Calculated properties

GGA-PBE gives Ni3Ag3Sn2 (space group Pm) a formation energy from the elements of 0.1 eV atom⁻¹.
GGA-PBE gives orthorhombic Ta2O5 (tantalum oxide) (space group Pmm2) a directionally averaged hole effective mass (harmonic mean) of 1.852 m_e.
Measurements on ZnS (F-43m) find a highest zone-centre phonon of 278 cm⁻¹ (at 16 K, by Raman scattering). PET-OMAD-S (machine-learned potential) gives zinc-blende ZnS (remark: without LO-TO splitting) a highest Γ-point phonon frequency of 278 1/cm.
GGA-PBE gives trigonal SnC (tin carbide) (space group P3m1) a conduction-band effective mass of 0.07 m_e.